Computed values

WMo (Cmmm), +1.5% uniaxial strain along [001]
functional: LAK
density of states within about 0.2 eV of the Fermi energy: 0.442 states/eV per atom
average v_F: 8.225 10⁵ m/s
tension-positive uniaxial stress: 5.189 GPa

Hf3TiS8 (P2/m)
functional: SevenNet-l3i5+D3(BJ) (machine-learned potential)
shear modulus (VRH average): 30.62 GPa
Young's modulus (Voigt–Reuss–Hill average): 75.02 GPa
ν (Hill average): 0.225

AlB7N8 (No. 44)
functional: PBE+D3(BJ)
ΔE_f: -1.02 eV per atom

M'-LuTaO4 (P2/c), +2% uniaxial strain along [010]
functional: PET-MAD-S 1.6 (machine-learned potential)
volume: 12.0 Å^3/atom
experimental value: unstrained LuTaO4 (P2/c): volume 11.92 Å³/atom (diffraction)

Al2AsSb (No. 115), constrained to the Ga2AsSb lattice
functional: GGA-PBEsol
second-order elastic constant C33: 93.80 GPa
second-order elastic constant C44: 42.65 GPa
ν (Hill average): 0.277
polycrystalline longitudinal sound velocity: 5.178 km s⁻¹
transverse sound velocity v_t of the polycrystalline aggregate: 2.876 km s⁻¹
Debye temperature derived from elastic moduli: 322.9 K

SnBrI (No. 156), constrained to the PbBrI lattice
functional: rev-vdW-DF2
B_0: 12 GPa

PtNiSi2 (No. 31)
functional: GGA-PBEsol
longest Pt–X distance (X = first-shell neighbor): 2.795 Å

BeCdNI (P3m1), at 5 GPa
functional: GGA-PBEsol
cell parameter a: 3.685 Å
unit-cell edge length c: 6.339 Å
ρ_calc: 5.844 g/cc
average distance from each atom to its closest neighbor: 1.937 Å
mean I-site bond distance (CN = 3): 2.529 Å

cadmium(II) chromate (No. 141)
functional: LAK
direction-averaged hole mass m_h (harmonic mean): 2.920 mₑ

Zn2SSe (Pmn21)
functional: Stillinger-Weber (force field)
volume: 21.4 Å^3/atom

PdBi (No. 194)
functional: PET-OMat-S (machine-learned potential)
softest optical mode frequency at q = 0 (negative if unstable): 74.76 cm⁻¹

ditungsten pentoxide (No. 65), +0.5% (001) biaxial strain
functional: rev-vdW-DF2
cell parameter a: 3.971 Å
unit cell dimension b: 12.20 Å
unit-cell edge length c: 3.807 Å
ρ_calc: 8.058 g/cc
average distance from each atom to its closest neighbor: 1.919 Å
d_min(O–first shell): 1.881 Å